Simulation summary

Formula	Space group	Case	experiment	Functional	Remark	Result
MnCr3Se8	#166	-	-	rev-vdW-DF2	-	theoretical electronic band gap 0.00 eV
Ba2IrZnSe6	Fm-3m	-	-	r2SCAN	-	mean atomic volume 25.8 Å³/atom
BiSnAg	#215	-	-	PBEsol	-	mean atomic volume 26.5 Å³/atom
Ge10SiC	#8	at 2 GPa	-	LDA	-	D(E) averaged from about 0.4 eV below to about 0.4 eV above EF 0.092 states/eV per atom
Ru2MoTi	#123	+0.8% biaxial strain in the (100) plane	-	AM05	doubtful: the average over energy may be far from the value at the Fermi level itself, and can even change the other way	D(E) averaged from about 0.2 eV below to about 0.2 eV above EF 0.776 states/eV per atom
HfSnPt2Se8	P2/m	+0.75% biaxial strain in the (001) plane	-	rev-vdW-DF2	-	strain-induced change in total energy 0.896 meV per atom; mean in-plane stress (negative in compression) 0.840 GPa
H2VO3	#15	no spin	H2VO3 (duttonite, C2/c): density 3.24 g/cm³	r2SCAN+D3(BJ)	-	lattice parameter a 10.53 angstrom; unit-cell parameter c 5.641 angstrom; mass per unit volume 3.549 g/cm^3
lanthanum tantalate	#88	at 15 GPa	-	r2SCAN	-	electron effective mass 1.78 mₑ
tellurium	#152	+1.2% uniaxial strain along [0001]	unstrained Te (P3121): volume 34.00 Å³/atom (diffraction)	r2SCAN	-	mean atomic volume 36.0 Å³/atom
silver iron sulfide	#82	-	-	GW (G₀W₀@HSE06)	-	theoretical minimum direct band gap 2.590 eV
TaZr3Se8	#10	-	-	OFR2	doubtful: it includes the strain energy of another functional's geometry	E − E(R-3m ordering) 4.483 meV per atom
Sb2O3	P21/c	-	Sb2O3 (senarmontite, Fd-3m): band gap 4.2 eV	optB88-vdW	doubtful: it relaxed to a cell whose proportions differ from the given one's by over 8%	theoretical electronic band gap 2.01 eV
RbMg2Zn2As3	P-4m2	-	-	PET-OMat-S (machine-learned potential)	-	E_f -0.49 eV atom⁻¹
CdAuKS2	#13	on the lattice of KAuCdSe2	-	r2SCAN	-	theoretical electronic band gap 2.29 eV
AlYCl6	#5	-2% biaxial strain in the (001) plane	-	PET-OMat-S+D3(BJ) (machine-learned potential)	-	mean atomic volume 25.2 Å³/atom
PtW3	#223	+2% biaxial strain in the (001) plane	-	LDA	-	D(E) averaged from about 0.2 eV below to about 0.2 eV above EF 0.946 states/eV per atom
silver tetracyanoborate	#215	+1.6% uniaxial strain along [001], other dimensions held	-	PBEsol	doubtful	direction-averaged hole mass mh (harmonic mean) 4.085 mₑ
Na3Mn2BiO6	C2	-	-	PBEsol+SOC	-	magnetic moment per atom 0.00 μB/atom
SnTi2S4Te2	#8	-	-	r2SCAN	doubtful: it includes the strain energy of another functional's geometry	E_f -0.93 eV atom⁻¹
GaY	#63	+1% uniaxial strain along [100]	-	HSE06	-	D(E) averaged from about 0.2 eV below to about 0.2 eV above EF 0.621 states/eV per atom; Fermi-surface average of vF 3.349 10⁵ m/s; strain-induced change in total energy 0.701 meV per atom; uniaxial stress σ (positive in tension) 0.894 GPa
Ta5Si2C7	#160	-	-	rev-vdW-DF2	-	D(E) averaged from about 0.4 eV below to about 0.4 eV above EF 0.606 states/eV per atom
Ti2W3Ta3	#71	at 12 GPa	-	PBEsol	-	mean atomic volume 15.7 Å³/atom
InZr2N	#194	+1.6% biaxial strain in the (0001) plane	-	HISS	-	D(E) averaged from about 0.2 eV below to about 0.2 eV above EF 0.350 states/eV per atom; mean in-plane stress (negative in compression) 4.637 GPa
HfSn2S4Se2	#12	-	-	r2SCAN+rVV10	doubtful: it includes the strain energy of another functional's geometry	E_f -0.88 eV atom⁻¹